DFT results

* cubic barium iron oxide BaFeO<sub>3</sub> (No. 221): GGA-PBEsol magnetic moment 0.71 μB per atom [experiment: saturation moment per atom = 0.7 μB (cubic perovskite, powder, in a saturating field, magnetisation)]
* rhombohedral U-Co compound UCo<sub>5</sub> (No. 166): r²SCAN site magnetic moment (max.) 2.15 μ_B, μ_0M_s 0.73 T, spin polarization ratio at the Fermi energy (absolute value) 60 %
* rhombohedral Li-Ba-Bi compound Li<sub>4</sub>BaBi<sub>2</sub> (No. 166): r2SCAN+rVV10 bulk elastic modulus 28 GPa
* monoclinic ScI<sub>2</sub>Br (No. 12): diffusion Monte Carlo on cohesion (with LDA's fixed nodes) cohesive energy E<sub>coh</sub> from diffusion quantum Monte Carlo 3.55 eV/atom
* cubic GeV<sub>4</sub>Te<sub>4</sub>S<sub>4</sub> (No. 216): r²SCAN energy gain of the most stable altermagnetic configuration over the lowest non-altermagnetic one -5.0 meV per magnetic atom
* monoclinic LiSbS<sub>2</sub> (No. 15): r²SCAN magnetic moment 0.00 μB per atom
* orthorhombic Y-Ni-Zn compound Y<sub>3</sub>Ni<sub>6</sub>Zn<sub>5</sub> (No. 71): r²SCAN magnetic moment 0.00 μB per atom
* B11 TiAg (P4/nmm): r²SCAN bulk elastic modulus 115 GPa
* tetragonal technetium iron gallium carbide Tc<sub>2</sub>Fe<sub>4</sub>Ga<sub>2</sub>C (No. 123): r²SCAN site magnetic moment (max.) 2.85 μ_B, μ_0M_s 1.27 T, spin polarization ratio at the Fermi energy (absolute value) 55 %, E(lowest non-FM order) − E(FM) 38 meV per magnetic atom
* rhombohedral lithium tin sulfide LiSnS<sub>2</sub> (No. 166): r2SCAN+rVV10 cell volume per atom 19.1 Å3/atom
* elpasolite K<sub>2</sub>NaYF<sub>6</sub>: r²SCAN bulk elastic modulus 42 GPa
* sinoite (disilicon dinitride oxide): HSE theoretical min. direct gap 6.61 eV
* Li2Ni3F8 (P4332): r2SCAN+U (remark: the magnetic order is undecided) magnetic moment 0.46 μB per atom
* cubic Mg<sub>3</sub>SbN (No. 221): r2SCAN+rVV10 magnetic moment 0.00 μB per atom
* tetragonal thorium ruthenium silicide ThRuSi<sub>3</sub> (No. 107), (2 1 3)-oriented surface: r²SCAN surface energy per unit area 1.65 J/m²
* tetragonal cesium magnesium chloride Cs<sub>3</sub>Mg<sub>2</sub>Cl<sub>7</sub> (No. 139): r²SCAN theoretical E<sub>g</sub> 5.37 eV
* rutile-type silica: r²SCAN magnetic moment 0.00 μB per atom
* trigonal Ta-Mn compound TaMn<sub>3</sub> (No. 156), (10-12)-oriented surface: r²SCAN surface energy per unit area 2.45 J/m²
* triclinic Na<sub>2</sub>ZrGe<sub>2</sub>O<sub>7</sub> (No. 2): HSE theoretical min. direct gap 5.65 eV
* rhombohedral magnesium platinum oxide MgPtO<sub>3</sub> (No. 161): AFQMC on cohesion (against r2SCAN) change in cohesive energy on going from DFT to auxiliary-field QMC -0.07 eV/atom
* monoclinic lithium scandium oxide LiSc<sub>2</sub>O<sub>3</sub> (No. 12): the RPA on formation and cohesion (on r2SCAN's orbitals) compound formation energy from RPA total energies -3.15 eV/atom, RPA cohesive energy 5.93 eV/atom
* trigonal calcium manganese arsenide CaMn<sub>2</sub>As<sub>2</sub> (No. 164): r²SCAN site magnetic moment (max.) 4.05 μ_B, μ_0M_s 0.00 T, E(lowest non-FM order) − E(FM) -329 meV per magnetic atom
* Li2BaTe2 (I4/mmm): AFQMC on cohesion (with the RPA's size correction) AFQMC cohesive energy 3.52 eV/atom, ratio of the correlation contribution to the total cohesive energy 32 %
* monoclinic Na<sub>4</sub>MgSi<sub>2</sub>Se<sub>6</sub> (No. 5): r²SCAN cell volume per atom 23.6 Å3/atom
* orthorhombic niobium nickel arsenide NbNiAs (No. 62): r2SCAN+rVV10 cell volume per atom 14.0 Å3/atom
* layered perovskite strontium pyroniobate (No. 36): r²SCAN E<sub>form</sub> -3.21 eV/atom
* TiV5 (P-1), (211) surface: GGA-PBEsol electron work function 4.55 eV
* L12 FeNi<sub>3</sub>, (1 1 1)-oriented surface: r²SCAN surface energy per unit area 2.26 J/m²
* L12 FePt3 (Pm-3m): r²SCAN magnetic moment 0.00 μB per atom [experiment: FePt3 (disordered fcc, Fm-3m): saturation moment per atom = 1 μB (disordered by cold working, low temperature)]
* gallium arsenide, (3 3 1)-oriented surface: r2SCAN+rVV10 (remark: may be polar) surface energy per unit area 1.13 J/m² [experiment: GaAs (F-43m): surface energy = 0.76 J/m² (single crystal, (110) face, double cantilever beam)]
* monoclinic barium tetrafluoroborate (No. 12): r²SCAN volumetric mass density 3.73 g/cc, E<sub>hull</sub> (compound itself excluded from the hull) -87 meV/atom, cohesive energy per atom 5.45 eV/atom
* rhombohedral InSbS<sub>2</sub> (No. 166): r2SCAN+rVV10 E<sub>form</sub> -0.45 eV/atom